- MnFe3Co2Ni2 (Amm2), at 10 GPa: GGA-PBEsol magnetic moment 1.05 Bohr magnetons per atom
- HfSnW2O10 (Cm): GGA-PBEsol m_h* (harmonic average over directions) 2.770 m₀
- Ga4As3P (P-43m): LDA K_0 80 GPa
- monoclinic NbSn2S6 (C2/m, monoclinic): r2SCAN+D3(BJ) volume per atom 22.2 Å³/atom
- tetragonal SrMnZnP (P4/nmm, tetragonal): HSE (remark: doubtful) volume per atom 23.9 Å³/atom
- hexagonal IrGa (P63/mmc, hexagonal): HSE calculated bandgap 0.00 eV
- ε-dititanium nitride: HSE ΔE_f -1.43 eV/atom; vs expt.: formation enthalpy = -397.4 kJ/mol (handbook value quoted as experimental)
- NiAs-type scandium monotelluride (P63/mmc, hexagonal), ε_biax = -1% in the (10-10) plane: GGA-PBEsol (remark: doubtful) average electron speed at the Fermi level 3.144 10⁵ m/s